Volume: calculated and measured

C8N4S3 (P21/c): expt.: 15.92 Å³/atom (150 K, diffraction) | calculated: r2SCAN+rVV10 15.37 Å³/atom
C10H8ClNO (P-1): expt.: 9.86 Å³/atom (100 K, diffraction) | calculated: r2SCAN+rVV10 9.48 Å³/atom
C18H12F4 (P-1): expt.: 10.41 Å³/atom (183 K, diffraction) | calculated: HSE06+D3(BJ) 10.21 Å³/atom; r2SCAN+D3(BJ) 9.87 Å³/atom; HSE06+D3 10.1 Å³/atom; r2SCAN+rVV10 9.68 Å³/atom
SrTiGeO5 (P21/c): expt.: 12.75 Å³/atom (diffraction) | calculated: HSE 12.82 Å³/atom; r2SCAN+rVV10 12.63 Å³/atom; GGA-PBEsol 12.71 Å³/atom; MACE-MPA-0+D3(BJ) (machine-learned potential) 12.92 Å³/atom; r²SCAN 12.79 Å³/atom
C5H15B10IO2 (P-1): expt.: 10.59 Å³/atom (173 K, diffraction) | calculated: r2SCAN+rVV10 10.04 Å³/atom
RbGdSe2 (R-3m): expt.: 30.84 Å³/atom (153 K, diffraction) | calculated: GGA-PBE 31.89 Å³/atom; HISS 31.28 Å³/atom; GGA-PBEsol 30.21 Å³/atom; r²SCAN 31.38 Å³/atom; PET-OMat-S (machine-learned potential) 31.93 Å³/atom
TbB3O6 (C2/c): expt.: 9.72 Å³/atom (293 K, diffraction) | calculated: r2SCAN+rVV10 9.5 Å³/atom; r²SCAN 9.59 Å³/atom
Ba2Zn2ClF7 (P21/m): expt.: 15.92 Å³/atom (diffraction) | calculated: r²SCAN 15.81 Å³/atom; HSE 16.12 Å³/atom
Ca(HF)(AsF6)2 (P21/c): expt.: 13.47 Å³/atom (diffraction) | calculated: r²SCAN 13.59 Å³/atom
C6H8Ag2N4O6S (P-1): expt.: 10.87 Å³/atom (273 K, diffraction) | calculated: r2SCAN+rVV10 10.21 Å³/atom
Y3Sc2Al3O12 garnet: expt.: 11.55 Å³/atom (diffraction) | calculated: HSE 11.67 Å³/atom; GGA-PBEsol 11.6 Å³/atom; LDA 11.27 Å³/atom; r²SCAN 11.72 Å³/atom; PBE0 11.69 Å³/atom
C20H12N2O2 (P-1): expt.: 9.65 Å³/atom (diffraction) | calculated: r2SCAN+rVV10 9.19 Å³/atom